Crystal & Symmetry & Case & Functional & Result & expt. \\
\hline
InAl2GaAs3Sb & Cm & Cm order with 46% unlike pairs & DFT (r2SCAN) & unit-cell edge length a 13.84 angstrom; b-axis length 4.171 angstrom; c-axis lattice parameter 7.238 angstrom; mass density 4.720 g/cc; average nearest-neighbor distance 2.500 angstrom & - \\
KTl2Bi & Fm-3m & - & DFT (PBE) & unit-cell edge length a 8.153 angstrom; mass density 8.049 g/cc; average nearest-neighbor distance 3.530 angstrom & - \\
smithsonite (ZnCO3) & R-3c & - & DFT (PBEsol) & unit-cell edge length a 4.665 angstrom; c-axis lattice parameter 14.88 angstrom; mass density 4.455 g/cc; average nearest-neighbor distance 1.456 angstrom; shortest Zn nearest-neighbour distance 2.105 angstrom; maximum first-shell Zn–neighbour separation r_max 2.105 angstrom & a = 4.653, c = 15.025 Å (calcite type (smithsonite), 299 K, X-ray diffraction), density 4.4 g/cm³ (hexagonal, 293 K) \\
HfTi3O8 & Immm & +1.5% biaxial strain in the (001) plane & DFT (PBEsol) & unit-cell edge length a 6.114 angstrom; b-axis length 6.649 angstrom; c-axis lattice parameter 6.564 angstrom; mass density 5.602 g/cc; average nearest-neighbor distance 1.973 angstrom; shortest O nearest-neighbour distance 1.962 angstrom & - \\
Sn5Ge3Si4 & P3m1 & -1.5% uniaxial strain parallel to [1-100] & DFT (PBEsol) & unit-cell edge length a 4.137 angstrom; c-axis lattice parameter 20.98 angstrom; mass density 4.873 g/cc; average nearest-neighbor distance 2.508 angstrom; shortest Ge nearest-neighbour distance 2.430 angstrom; maximum first-shell Ge–neighbour separation r_max 2.652 angstrom & - \\
ZrPdNi2Si4 & Pm & biaxially strained by +3% in the (001) plane & DFT (PBEsol) & unit-cell edge length a 5.603 angstrom; b-axis length 3.729 angstrom; c-axis lattice parameter 10.90 angstrom; mass density 6.286 g/cc; average nearest-neighbor distance 2.378 angstrom; shortest Zr nearest-neighbour distance 2.712 angstrom & - \\
Hf4ZrN5 & R-3m & external pressure of 9 GPa & DFT (PBEsol) & unit-cell edge length a 3.153 angstrom; c-axis lattice parameter 38.64 angstrom; mass density 13.11 g/cc; average nearest-neighbor distance 2.220 angstrom; shortest Zr nearest-neighbour distance 2.265 angstrom; maximum first-shell Zr–neighbour separation r_max 2.265 angstrom & - \\
anti-Th3P4-type La4Sb3 & - & - & DFT (PBE) & unit-cell edge length a 9.711 angstrom; mass density 6.679 g/cc; average nearest-neighbor distance 3.232 angstrom; shortest Sb nearest-neighbour distance 3.232 angstrom; maximum first-shell Sb–neighbour separation r_max 3.498 angstrom & a = 9.649 Å (powder X-ray diffraction) \\
Ga3AlN4 & P3m1 & - & DFT (PBEsol) & unit-cell edge length a 3.165 angstrom; c-axis lattice parameter 10.28 angstrom; mass density 5.440 g/cc; average nearest-neighbor distance 1.925 angstrom; shortest Ga nearest-neighbour distance 1.937 angstrom; maximum first-shell Ga–neighbour separation r_max 1.959 angstrom & - \\
MnFe2Ge2 & Pbcm & - & DFT (PBE) & unit-cell edge length a 7.438 angstrom; b-axis length 7.091 angstrom; c-axis lattice parameter 5.065 angstrom & - \\
Ca2CuFe2O5 & Cmmm & - & PBE+U & unit-cell edge length a 3.996 angstrom; b-axis length 19.61 angstrom; c-axis lattice parameter 3.243 angstrom & - \\
Zr3Ti4N7 & C2/m & +1.6% uniaxial strain parallel to [001] & DFT (PBEsol) & unit-cell edge length a 10.20 angstrom; b-axis length 3.079 angstrom; c-axis lattice parameter 9.434 angstrom; mass density 6.341 g/cc; average nearest-neighbor distance 2.143 angstrom; shortest N nearest-neighbour distance 2.107 angstrom & - \\
SnGe2SeTe2 & P3m1 & biaxially strained by -1.5% in the (0001) plane & DFT (PBEsol) & unit-cell edge length a 4.108 angstrom; c-axis lattice parameter 10.59 angstrom; mass density 6.418 g/cc; average nearest-neighbor distance 2.821 angstrom; shortest Te nearest-neighbour distance 2.819 angstrom; maximum first-shell Te–neighbour separation r_max 3.088 angstrom & - \\
RuNiCu & Fmm2 & at 15 GPa & DFT (PBE) & unit-cell edge length a 2.698 angstrom; b-axis length 4.191 angstrom; c-axis lattice parameter 12.51 angstrom; mass density 10.48 g/cc; average nearest-neighbor distance 2.427 angstrom; shortest Ru nearest-neighbour distance 2.480 angstrom & - \\
costibite CoSbS & Pmn21 & biaxially strained by -1% in the (100) plane & DFT (PBEsol) & unit-cell edge length a 3.611 angstrom; b-axis length 4.739 angstrom; c-axis lattice parameter 5.697 angstrom; mass density 7.247 g/cc; average nearest-neighbor distance 2.298 angstrom; shortest Sb nearest-neighbour distance 2.438 angstrom & CoSbS (Pmn21): a = 3.608, b = 4.873, c = 5.852 Å (diffraction, on the paper's own axes); unstrained CoSbS (costibite, Pmn21): density 6.89 g/cm³ (calculated from cell, X-ray) \\
Nd2BiO2 & I4/mmm & - & DFT (PBEsol) & unit-cell edge length a 3.928 angstrom; c-axis lattice parameter 13.63 angstrom; mass density 8.361 g/cc; average nearest-neighbor distance 2.538 angstrom; shortest Nd nearest-neighbour distance 2.279 angstrom; maximum first-shell Nd–neighbour separation r_max 2.279 angstrom & a = 3.993 Å (powder) \\
SiC & P63mc & biaxially strained by +0.8% in the (0001) plane & DFT (PBE) & unit-cell edge length a 3.119 angstrom; c-axis lattice parameter 40.44 angstrom; mass density 3.126 g/cc; average nearest-neighbor distance 1.902 angstrom; shortest C nearest-neighbour distance 1.899 angstrom; maximum first-shell C–neighbour separation r_max 1.908 angstrom & unstrained SiC (4H, P63mc): density 3.208 g/cm³ (288 K) \\
BaSb2Fe2O7 & R32 & - & PBE+U & unit-cell edge length a 5.653 angstrom; c-axis lattice parameter 24.97 angstrom & - \\
Ge8Si7C & Cm & -2.4% uniaxial strain parallel to [001] & DFT (LDA) & unit-cell edge length a 12.63 angstrom; b-axis length 3.841 angstrom; c-axis lattice parameter 12.89 angstrom; mass density 4.263 g/cc; average nearest-neighbor distance 2.258 angstrom; shortest Ge nearest-neighbour distance 2.025 angstrom & - \\
HfTiGe2 & Pmma & -1.2% uniaxial strain along [001] & DFT (PBEsol) & unit-cell edge length a 7.585 angstrom; b-axis length 3.794 angstrom; c-axis lattice parameter 4.670 angstrom; mass density 9.184 g/cc; average nearest-neighbor distance 2.683 angstrom; shortest Ti nearest-neighbour distance 2.683 angstrom & - \\
PtCo3Si4 & Amm2 & +0.5% biaxial strain in the (010) plane & DFT (PBEsol) & unit-cell edge length a 3.449 angstrom; b-axis length 5.618 angstrom; c-axis lattice parameter 9.738 angstrom; mass density 8.524 g/cc; average nearest-neighbor distance 2.341 angstrom; shortest Co nearest-neighbour distance 2.307 angstrom & - \\
Ge2SbGaTe5 & P3m1 & biaxially strained by +1% in the (0001) plane & rev-vdW-DF2 & unit-cell edge length a 4.236 angstrom; c-axis lattice parameter 16.52 angstrom; mass density 6.303 g/cc; average nearest-neighbor distance 2.937 angstrom; shortest Sb nearest-neighbour distance 3.010 angstrom; maximum first-shell Sb–neighbour separation r_max 3.199 angstrom & - \\
TiGeSi & C2/c & +2% uniaxial strain along [001] & DFT (PBE) & unit-cell edge length a 4.940 angstrom; b-axis length 8.460 angstrom; c-axis lattice parameter 5.096 angstrom; mass density 5.362 g/cc; average nearest-neighbor distance 2.616 angstrom; shortest Ti nearest-neighbour distance 2.616 angstrom & - \\
defect chalcopyrite HgGa2Se4 & - & - & DFT (PBE) & unit-cell edge length a 5.873 angstrom; c-axis lattice parameter 11.01 angstrom; mass density 5.737 g/cc; average nearest-neighbor distance 2.492 angstrom & a = 5.715, c = 10.78 Å (defect chalcopyrite, 298 K), density 6.18 g/cm³ (defect chalcopyrite) \\